- InNbO8P2 (C2/m, No. 12): PET-OMAD-S (machine-learned potential) cell volume per atom 15.7 Å^3/atom
- monoclinic magnesium tungstate: GGA-PBEsol E_form -2.52 eV per atom; vs experimental value: formation enthalpy = -1516 kJ/mol (298 K)
- Ge2NbSi2W (C2/m, No. 12): r²SCAN cell volume per atom 14.8 Å^3/atom
- AgCNO (Cmcm, No. 63), pressurized to 4 GPa: r²SCAN+D3(BJ) length of lattice vector a 3.199 angstrom, b-axis length 11.14 angstrom, c-axis length 5.743 angstrom, ρ 4.864 g/cc, average nearest-neighbor distance 1.433 angstrom, minimum first-shell coordination distance d_min of O 1.241 angstrom; vs experimental value: AgCNO (Cmcm): a = 3.88, b = 10.752, c = 5.804 Å (crystal structure redetermination, on the paper's own axes); AgCNO (orthorhombic, Cmcm) at ambient pressure: density = 4.107 g/cm³ (single crystal, X-ray density, X-ray diffraction)
- As3FeO7 (C2221, No. 20): rMS-RPBEl (remark: not the ground state; doubtful) cell volume per atom 11.6 Å^3/atom
- B4Mn3 (Immm, No. 71): r²SCAN longest center-to-vertex distance in the Mn coordination polyhedron 2.363 angstrom
- TaW7 (C2/m, No. 12), uniaxial strain ε = +1.6% along [100]: GFN1-xTB (tight binding) energy difference ΔE with respect to the unstrained lattice 6.288 meV/atom, uniaxial stress (tension positive) 7.260 GPa
- Zr2TiGa3 (P4/mmm): PBEsol+DMFT max. long-lived d moment (PM state) 0.206 μB, maximum short-time (τ = 0) d-shell moment 1.616 μB, quasiparticle mass enhancement 1.077
- Ir2MgSe6 (Cmmm, No. 65): MS1 (remark: doubtful: it includes the strain energy of another functional's geometry) E_form -0.13 eV per atom
- wurtzite zinc sulfide, biaxially strained by -1.5% in the (11-20) plane: AM05 calculated direct gap E_g,dir 2.338 eV; vs experimental value: unstrained ZnS (2H, P63mc): band gap = 3.91 eV (2 K, gap at Gamma)
- Mo3O8W (Immm, No. 71): r²SCAN average DOS within approximately ±0.4 eV of the Fermi level 0.290 states/eV per atom
- CuS2Y (Pnma, No. 62): optB86b-vdW (remark: doubtful: it includes the strain energy of another functional's geometry) E_form -1.53 eV per atom
- Ba4As2S (Fd-3m): PBE0 calculated direct gap E_g,dir 2.174 eV
- HgMg2Se4Zn (R3m, No. 160): GGA-PBEsol lowest optical-branch frequency at the BZ center (negative for an imaginary mode) 22.95 cm⁻¹
- Mn4GaTl (Cmmm): SCAN (remark: doubtful: it includes the strain energy of another functional's geometry) E_form 0.53 eV per atom
- aluminum vanadate (AlVO4) (Cmcm, No. 63): HSE calculated E_gap 4.83 eV
- CoPt3 (P4/nmm): GGA-PBEsol ρ 19.16 g/cc, average nearest-neighbor distance 2.617 angstrom, length of lattice vector a 2.714 angstrom, c-axis length 15.16 angstrom, average distance from the Pt site to its 12 nearest neighbors 2.745 angstrom
- MnMo5Pt4 (P4/mmm, No. 123): HSE cell volume per atom 14.5 Å^3/atom
- CaSnS2 (P4/nmm), started as P21/m: PET-OMat-S (machine-learned potential) E_form -1.28 eV per atom
- AsLaSbY (R3m, No. 160): MS0 average DOS within approximately ±0.2 eV of the Fermi level 0.117 states/eV per atom
- TiTe2 (P63mc): rev-vdW-DF2 average DOS within approximately ±0.2 eV of the Fermi level 0.521 states/eV per atom
- Ag2BaCaF2Te2 (P4mm, No. 99), cell parameters taken from BaSrAg2Te2F2: evGW0@r²SCAN calculated direct gap E_g,dir 2.406 eV
- Fe4Ni5 (I4/m, No. 87): r²SCAN net magnetic moment μ 1.65 μ_B/atom
- AsF5H2Te (P21, No. 4): rev-vdW-DF2 (remark: doubtful: the cells may differ in a second way, such as a distortion that only some of them made, so their differences needn't come from the stated change) cell volume per atom 15.7 Å^3/atom
- Se4SiZn2 (Fd-3m, No. 227): LDA Voigt–Reuss–Hill shear modulus 26.48 GPa, Young's modulus (Voigt–Reuss–Hill average) 71.87 GPa, single-crystal elastic constant C11 100.5 GPa, single-crystal elastic constant C12 75.67 GPa, single-crystal elastic constant C44 43.70 GPa, ν (Hill average) 0.357
- Hf2N4VZr (Pmmm, No. 47): HSE average DOS within approximately ±0.2 eV of the Fermi level 0.193 states/eV per atom, electron spin polarization in an energy window around E_F -15.90 %, Voigt–Reuss–Hill shear modulus 173.5 GPa, Young's modulus (Voigt–Reuss–Hill average) 426.3 GPa, largest atomic spin magnetic moment 2.094 μB, ν (Hill average) 0.229
- 2H-tungsten ditelluride, pressurized to 4 GPa: rev-vdW-DF2 electron band mass 0.36 m_0
- ZrAu2Al (P63/mmc): LAK (remark: doubtful: it includes the strain energy of another functional's geometry) E_form -0.46 eV per atom
- La2Li3AlSn4 (P-4m2): PET-OMAD-S (machine-learned potential) E_form -0.59 eV per atom
- AgCo4Rh3 (Cm, No. 8): PET-OMat-S (machine-learned potential) lowest optical-branch frequency at the BZ center (negative for an imaginary mode) 82.59 cm⁻¹
- AuNi8PdSn2 (P-1, No. 2), pressurized to 5 GPa: r²SCAN cell volume per atom 12.6 Å^3/atom
- Hg4SnS4Te (R3m), on the lattice of Pb4SnS4Te: rVV10 (remark: doubtful) average DOS within approximately ±0.2 eV of the Fermi level 0.293 states/eV per atom